monoclinic HfSn₃Se₈ (space group P2/m), 2D sheet, 1 ML / PBE+D3(BJ) / cleavage energy: 0.36 J m-2
SrSc2HfGe2 (space group I4mm), (100) surface, 6.3 Å film / DFT (PBE) / surface energy per unit area: 0.98 J m-2
monoclinic HfZrTiN₃ (space group C2) / vdW-DF-cx / near-Fermi-level density of states (DOS, window half-width ≈ 0.4 eV): 0.382 states/eV per atom
trigonal ZrV₂CN₂(11-20) surface (space group P3m1), 6.1-Å-thick slab / PW91 / calculated bandgap energy: 0.00 eV
HfTa2C3 (space group I4/mmm), (001) surface, 20.2 Å film / vdW-DF-cx (remark: doubtful: it includes the strain energy of another functional's geometry) / surface energy per unit area: 2.12 J m-2
monoclinic PbSnTe₂(010) surface (space group C2/m), 9.2-Å-thick slab / DFT (PBE) / surface energy per unit area: 0.20 J m-2
Ag3AsS4 (space group P-43m) / LAK (remark: doubtful) / near-Fermi-level density of states (DOS, window half-width ≈ 0.4 eV): 0.065 states/eV per atom
BiSbSe2Te, neutral Te vacancy (next to 4 Bi and 2 Sb) in a sheet, 20-atom cell / DFT (PBEsol) / thickness between the outermost atoms: 7.219 Å / average outward displacement of the defect's nearest neighbors: -0.144 Å / largest host-atom relaxation distance: 0.283 Å
Au / MACE-MPA-0 (machine-learned potential) / mean atomic volume: 18.1 Å3/atom; vs experiment: volume = 16.88 Å³/atom (293 K, diffraction)
tetragonal LuTiSi (space group P4/nmm), neutral antisite Si on the Ti sublattice, 24-atom supercell / DFT (r2SCAN) / average outward displacement of the defect's nearest neighbors: -0.044 Å / largest host-atom relaxation distance: 0.174 Å
monoclinic SnGe₃SSe₃ (space group Pm) / hybrid DFT (HSE06) / calculated width of the largest electronic gap close to EF: 1.211 eV / calculated energy separation between the highest filled and lowest empty states: 1.211 eV
rutile SnO₂(001) surface (space group P4₂/mnm), 4.9-Å-thick slab / optB86b-vdW / calculated Eg (direct): 0.656 eV; vs experiment: bulk SnO2 (rutile, P42/mnm): band gap = 3.6 eV (direct, low temperature)
B20 CoSi (space group P213), (001) surface, 13.2 Å film / DFT (PBE) (remark: doubtful: it includes the strain energy of another functional's geometry) / surface energy per unit area: 1.90 J m-2
orthorhombic BC₂N (space group P222₁), S substituting for N, with 12.5% sulfur / DFT (PBE) / cell parameter a: 3.677 Å / lattice constant b: 3.699 Å / c: 3.666 Å / average bond length at the dopant site (4 nearest neighbors): 1.800 Å / per-atom volume change ΔV/V0: 5.243 %
ScB₂, slab cut parallel to the (11-20) plane, approximately 11 Å thick / DFT (PBEsol) / E_vac − EF: 3.74 eV
cubic LiLu₂Pt(110) surface (space group Fm-3m), 9.6-Å-thick slab / DFT (r2SCAN) / calculated bandgap energy: 0.00 eV
rhombohedral HfNbC₂(11-20) surface (space group R-3m), 4.8-Å-thick slab / MACE-MPA-0 (machine-learned potential) / surface energy per unit area: 2.96 J m-2
rhombohedral Ga₂AlB₂P₅ (space group R3m) / PET-OMat-S (machine-learned potential) / bulk modulus: 99 GPa
monoclinic CuF₂(010) surface, 9.3-Å-thick slab / DFT (PBEsol) / average distance from each atom to its closest neighbor: 1.913 Å / slab thickness between the outermost nuclei: 8.955 Å / min. internuclear distance: 1.906 Å
anti-CdI2-type Ti₂O(11-20) surface, 5.9-Å-thick slab / DFT (PBEsol) / average distance from each atom to its closest neighbor: 2.000 Å / slab thickness between the outermost nuclei: 4.257 Å / min. internuclear distance: 1.953 Å
rhombohedral In₂Ga₃As₅(11-20) surface (space group R3m), 6.2-Å-thick slab / DFT (PBEsol) / electron affinity χ: 4.71 eV
orthorhombic WMo₃(010) surface (space group Immm), 8.9-Å-thick slab / DFT (r2SCAN) / E_vac − EF: 4.70 eV
PdAg2 (space group C2/m), (100) surface, 8.5 Å film / DFT (PBEsol) / surface energy per unit area: 1.54 J m-2
Pt2Mo-type VNi₂(001) surface, 18.8-Å-thick slab / DFT (PBEsol) / E_vac − EF: 5.00 eV